Ba<sub>3</sub>Ti<sub>2</sub>SnO<sub>9</sub> (space group #25) by MACE-MPA-0 (machine-learned potential) -> lowest q = 0 optical phonon frequency ν<sub>opt</sub> (minus sign if imaginary) -198.9 cm⁻¹
β-Y<sub>2</sub>Si<sub>2</sub>O<sub>7</sub> (space group #12), under biaxial strain of +0.75% in the (100) plane by PBEsol -> atomic volume 13.1 Å³ per atom [measured: unstrained Y2Si2O7 (C2/m): volume 12.91 Å³/atom (100 K, diffraction)]
SrCoOS (space group #47) by revPBE -> atomic volume 18.9 Å³ per atom
MnSi (space group #194), initially NiAs-type by PBEsol -> atomic volume 11.3 Å³ per atom [measured: MnSi (P213): volume 11.82 Å³/atom (diffraction)]
Hf<sub>4</sub>ZrW<sub>3</sub>C<sub>8</sub> (space group #8), under biaxial strain of +1.2% in the (001) plane by PBEsol -> distance from W to its farthest first-shell neighbor 2.358 Å, (001) out-of-plane strain -0.775 %
NiMgN<sub>2</sub>Cl<sub>2</sub> (space group #38) by rev-vdW-DF2 -> ρ<sub>calc</sub> 3.206 g/cm^3, average distance from each atom to its closest neighbor 2.011 Å, cell length a 3.419 Å, lattice constant b 3.352 Å, c 16.44 Å, ⟨d⟩ from the Mg site to its 2 NNs 2.084 Å
GaZnInO<sub>4</sub> (space group #160) by B3LYP -> calculated E<sub>g</sub> 3.29 eV [measured: GaZnInO4 (R-3m): band gap 3.27 eV (powder, optical gap)]
Zr<sub>3</sub>Si<sub>3</sub>N<sub>8</sub> (space group #174), +1.6% (0001) biaxial strain, out-of-plane dimension fixed by revPBE -> calculated E<sub>g</sub> 2.16 eV